As measured, Ge2N2O (Cmc21) has a = 9.312, b = 5.755, c = 5.105 Å (diffraction, on the paper's own axes). PBEsol predicts that Ge2N2O (Cmc21) has an a-axis length of 9.344 Å, a b-axis lattice constant of 5.783 Å, a unit-cell parameter c of 5.127 Å, a mass density of 4.539 g/cc and an average nearest-neighbor distance ⟨dNN⟩ of 1.790 Å.
PBEsol predicts that Co2IrPd2Si5 (P4mm, tetragonal) (6 GPa) has an a-axis length of 2.821 Å, a unit-cell parameter c of 15.06 Å, a mass density of 9.191 g/cc, an average nearest-neighbor distance ⟨dNN⟩ of 2.449 Å, a shortest Pd nearest-neighbour distance of 2.578 Å and a maximum distance from Pd to its first-shell neighbors of 3.046 Å.
PBE predicts that In3V3N8 (P-6, hexagonal) has an a-axis length of 8.650 Å, a unit-cell parameter c of 3.284 Å, a mass density of 4.756 g/cc and an average nearest-neighbor distance ⟨dNN⟩ of 1.857 Å.
As measured, HfO2 (P21/c) has a = 5.116, b = 5.172, c = 5.295 Å (on the paper's own axes). As measured, unstrained HfO2 (monoclinic, baddeleyite type, P21/c) has a density of 10.108 g/cm³ (298 K, X-ray density). r²SCAN predicts that monoclinic HfO2 (P2_1/c, monoclinic) (biaxially strained by +1.2% in the (001) plane) has an a-axis length of 5.154 Å, a b-axis lattice constant of 5.221 Å, a unit-cell parameter c of 5.220 Å, a mass density of 10.11 g/cc, an average nearest-neighbor distance ⟨dNN⟩ of 2.084 Å and a shortest Hf nearest-neighbour distance of 2.055 Å.
PBEsol gives SnSi2Ge3 (Cm) (Imm2 order) an a-axis length of 7.014 Å, a b-axis lattice constant of 12.12 Å, a unit-cell parameter c of 4.038 Å, a mass density of 4.647 g/cc and an average nearest-neighbor distance ⟨dNN⟩ of 2.430 Å.
In the lab, InN (P63mc) shows a density of 6.81 g/cm³ (298 K). PBEsol gives rock salt InN (Fm-3m, cubic) an a-axis length of 4.650 Å, a mass density of 8.509 g/cc, an average nearest-neighbor distance ⟨dNN⟩ of 2.325 Å, a shortest In nearest-neighbour distance of 2.325 Å and a maximum distance from In to its first-shell neighbors of 2.325 Å.
PBE predicts that AuCuSnBi (P3m1) (-2% biaxial strain in the (11-20) plane) has an a-axis length of 4.409 Å, a unit-cell parameter c of 5.265 Å, a mass density of 10.78 g/cc, an average nearest-neighbor distance ⟨dNN⟩ of 2.709 Å, a shortest Cu nearest-neighbour distance of 2.586 Å and a maximum distance from Cu to its first-shell neighbors of 2.866 Å.
PBE gives Hf3NbO8 (Pmm2, orthorhombic) an a-axis length of 3.587 Å, a b-axis lattice constant of 7.162 Å, a unit-cell parameter c of 5.199 Å, a mass density of 9.404 g/cc, an average nearest-neighbor distance ⟨dNN⟩ of 2.050 Å and a shortest Nb nearest-neighbour distance of 2.026 Å.
PBEsol predicts that Ni4GeSi3 (Pm) has an a-axis length of 5.135 Å, a b-axis lattice constant of 3.394 Å, a unit-cell parameter c of 5.569 Å, a mass density of 6.703 g/cc, an average nearest-neighbor distance ⟨dNN⟩ of 2.277 Å and a conventional unit-cell parameter β of 90.06 deg.
PBEsol gives Ga4P2AsSb (I-4) (+0.8% biaxial strain in the (110) plane) an a-axis length of 5.674 Å, a unit-cell parameter c of 11.36 Å, a mass density of 4.881 g/cc, an average nearest-neighbor distance ⟨dNN⟩ of 2.413 Å, a shortest As nearest-neighbour distance of 2.476 Å and a maximum distance from As to its first-shell neighbors of 2.486 Å.
PBE gives zinc blende Sn0.5Ge0.5 an a-axis length of 6.211 Å, a mass density of 5.305 g/cc, an average nearest-neighbor distance ⟨dNN⟩ of 2.689 Å, a shortest Sn nearest-neighbour distance of 2.689 Å and a maximum distance from Sn to its first-shell neighbors of 2.689 Å.
PBE gives Na4LiBr5 (I4/mmm) an a-axis length of 4.218 Å, a unit-cell parameter c of 29.57 Å, a mass density of 3.146 g/cc, an average nearest-neighbor distance ⟨dNN⟩ of 2.897 Å, a shortest Li nearest-neighbour distance of 2.799 Å and a maximum distance from Li to its first-shell neighbors of 2.983 Å.